Simulation summary

We ran MACE-MPA-0 (machine-learned potential) on tetragonal ZrNbN2 (P4/mmm, No. 123) ((001) biaxial strain, ε∥ = +3.6%, ε⊥ = 0) and found that its energy relative to the unstrained cell is 54.30 meV/atom and its mean in-plane stress, positive in tension is 18.31 GPa.

When rhombohedral Ni2CuSn (R3m, No. 160) (biaxial ε∥ = -1%, (0001) plane) is calculated with PBEsol, the lattice constant a is 4.120 Å, the lattice constant c is 20.76 Å, the density is 9.786 g/cm³, the mean distance to the nearest neighbour is 2.525 Å, the shortest distance from Ni to its first shell of neighbours is 2.513 Å and the longest distance from Ni to its first shell of neighbours is 2.957 Å.

When cubic Laves phase yttrium dialuminide (biaxial ε∥ = -1%, (001) plane) is calculated with PBE, the volume is 20.0 Å³ per atom.

When trigonal magnesium antimonide (P-3m1, No. 164) is calculated with r2SCANh, the computed smallest direct gap is 2.194 eV.

We ran PBEsol on an atomically thin sheet of SrBi2Te4 and found that its computed smallest direct gap is 1.314 eV.

When orthorhombic lanthanum tantalate (biaxial ε∥ = +3.6%, (001) plane) is calculated with PBEsol, the volume is 14.1 Å³ per atom. Experiment gives unstrained LaTaO4 (Cmc21) a volume of 13.61 Å³/atom (diffraction).

When wurtzite gallium phosphide (uniaxial strain ε = -0.5% along [11-20]) is calculated with PBEsol (remark: without LO-TO splitting), the top optical phonon is 367 cm⁻¹. In the lab, unstrained GaP (zinc blende, F-43m) shows a highest zone-centre phonon of 367 cm⁻¹ (Raman spectroscopy).

We ran PBEsol on orthorhombic SnGe (Imm2, No. 44) (biaxial ε∥ = -1.2%, (100) plane) and found that its energy relative to the unstrained cell is 2.611 meV/atom and its mean in-plane stress, positive in tension is -1.146 GPa.

We ran PBE on monoclinic YAuS3 (C2/c, No. 15) and found that its energy of formation is -0.96 eV per atom.

When orthorhombic Hf2ZrV (Imm2, No. 44) (biaxial ε∥ = -0.5%, (001) plane) is calculated with PBEsol, the density of states within about 0.2 eV of the Fermi level is 1.348 states/eV per atom, the mean Fermi velocity is 2.259 10⁵ m/s, the spin polarisation near the Fermi level is -32.88 % and the largest spin moment on one atom is 1.724 μB.

When rhombohedral Li2TiWO6 (R3, No. 146) (uniaxial strain ε = -2.4% along [0001]) is calculated with PBE, the computed band gap is 2.89 eV.

When tetragonal tantalum tetratelluride (P4/mcc, No. 124) is calculated with PBE (remark: without LO-TO splitting), the top optical phonon is 174 cm⁻¹.

We ran PBE on TaWO4 (Cmmm) and found that its energy of formation is -2.19 eV per atom.

When tetragonal Bi2RuAlO6 (P4/mmm, No. 123) is calculated with MACE-MPA-0 (machine-learned potential), the bulk modulus is 182 GPa.

We ran SevenNet-l3i5 (machine-learned potential) on rhombohedral CdZnSn2O6 (R3, No. 146) and found that its volume is 12.7 Å³ per atom.

We ran PBE on InGaAl2O6 (Cm) (-1% biaxial strain in the (010) plane) and found that its computed band gap is 2.99 eV.

We ran SevenNet-0 (machine-learned potential) on trigonal HfNb2CN2 (P3m1, No. 156) and found that its elastic constant C44 is 131.2 GPa.

When tetragonal MnFePtNi (P4mm, No. 99) (biaxial ε∥ = -2.4%, (110) plane) is calculated with PBEsol, the net moment is 1.82 μB per atom.

When rock-salt titanium carbide (6 GPa) is calculated with PET-OMat-S (machine-learned potential) (remark: without LO-TO splitting), the top optical phonon is 493 cm⁻¹.

When tetragonal Cd6S5Se (P-4m2, No. 115) is calculated with PET-OMAD-S+D3(BJ) (machine-learned potential), the bulk modulus is 63 GPa.

We ran PBEsol on monoclinic MoCrSi2 (P2_1, No. 4) (biaxial ε∥ = +1.6%, (100) plane) and found that its volume is 13.3 Å³ per atom.

When orthorhombic HfZrN (Cmmm, No. 65) (biaxial ε∥ = -0.8%, (100) plane) is calculated with PBE (remark: doubtful: it includes the strain energy of another functional's geometry), the energy relative to the unstrained cell is 8.156 meV/atom.

When trigonal Sn4PtTe10 (P-3m1, No. 164) (4 GPa) is calculated with rev-vdW-DF2, the volume is 27.9 Å³ per atom.

We ran PET-OMat-S (machine-learned potential) on hexagonal EuAgBi (P6_3/mmc, No. 194) (biaxial ε∥ = +1%, (0001) plane) and found that its volume is 29.3 Å³ per atom. Measurements on unstrained EuAgBi (P63/mmc) find a volume of 27.94 Å³/atom (diffraction).

We ran PBEsol on trigonal InBAlN3 (P3m1, No. 156) and found that its density is 5.130 g/cm³, its mean distance to the nearest neighbour is 1.765 Å, its lattice constant a is 3.078 Å, its lattice constant c is 15.36 Å and its mean distance from the B site to its 4 nearest neighbours is 1.760 Å.

When hexagonal Ge3Si (P-6m2, No. 187) (uniaxial strain ε = -1% along [0001]) is calculated with PBEsol, the computed band gap is 0.15 eV.

When orthorhombic SnSi5Ge6 (Pmm2, No. 25) (uniaxial strain ε = -1.5% along [010]) is calculated with PBE0@PBE, the computed band gap is 1.45 eV.

When monoclinic Hf6C5 (C2/m, No. 12) is calculated with SevenNet-0 (machine-learned potential) (remark: without LO-TO splitting), the top optical phonon is 684 cm⁻¹.

We ran r²SCAN on trigonal TaSi2CGe2 (P3m1, No. 156) and found that its volume is 16.8 Å³ per atom.

When In3GaN2As2 (P-4m2) (-1% biaxial strain in the (100) plane) is calculated with PBEsol, the density of states within about 0.4 eV of the Fermi level is 0.167 states/eV per atom, the energy relative to the unstrained cell is 0.689 meV/atom and the mean in-plane stress, positive in tension is -0.950 GPa.

We ran PBEsol on trigonal Rh3Si2 (P-3m1, No. 164) (biaxial ε∥ = +1.5%, (10-10) plane) and found that its computed band gap is 0.00 eV.

We ran PET-OMAD-S (machine-learned potential) on an atomically thin sheet of Hf2Se3Te (under an in-plane biaxial strain of +1.6%) and found that its energy relative to the unstrained cell is 3.962 meV/atom and its mean in-plane stress, positive in tension is 0.960 N/m.